## hexagonal Pd$_4$GeTi in P-6m2, #187
AM05 results
volume: 14.7 A^3/atom

## ZnSiN2 in R3m, -2.4% biaxial strain in the (0001) plane, other dimensions held
PBEsol results
mean distance to the closest neighbouring atom: 1.758 Å
shortest bond length from N to its first coordination sphere: 1.640 Å
first-shell N bond distance (max.): 2.051 Å

## L11 PdPt in R-3m, #166, biaxially strained by -3% in the (0001) plane
PET-OMat-S (machine-learned potential) results
strain energy: 31.68 meV atom⁻¹
mean in-plane stress σ$_∥$ (positive = tensile): -11.82 GPa

## tetragonal AuTi$_3$La$_2$Si$_4$ in P-4m2, #115
r²SCAN results
formation energy: -0.73 eV per atom

## orthorhombic ordered Ge$_{0.5}$Si$_{0.5}$O$_2$ in Fmmm, #69, at p = 4 GPa
PBE results
remark: doubtful
hole effective mass (harmonic mean over directions): 1.664 mₑ

## rhombohedral FeY$_2$NaO$_6$ in R-3, #148
mBJ results
net magnetic moment μ: 0.30 Bohr magnetons per atom

## MgInAlO4 in Imma, -0.75% biaxial strain in the (001) plane
PBEsol results
hole effective mass (harmonic mean over directions): 1.431 mₑ
strain energy: 0.948 meV atom⁻¹
mean in-plane stress σ$_∥$ (positive = tensile): -1.605 GPa

## trigonal Zn$_2$CdS$_2$Se in P3m1, #156
PET-OMat-S+D3(BJ) (machine-learned potential) results
volume: 22.3 A^3/atom

## fluorite CdF$_2$ in Fm-3m, #225, biaxially strained by +1% in the (111) plane
GW (G₀W₀@PBE) results
calculated energy band gap: 5.27 eV
experiment: unstrained CdF2 (cubic fluorite, Fm-3m): band gap 8.0 eV

## orthorhombic Hg$_2$CdS$_3$ in Imm2, #44
RPBE results
volume: 27.0 A^3/atom

## zinc-blende GaN in F-43m, +2% biaxial strain in the (001) plane
GFN1-xTB (tight binding) results
volume: 13.2 A^3/atom
experiment: unstrained GaN (P63mc): volume 11.52 Å³/atom (diffraction)

## La6CdInC2 in P4/mmm
PBEsol results
formation energy: -0.23 eV per atom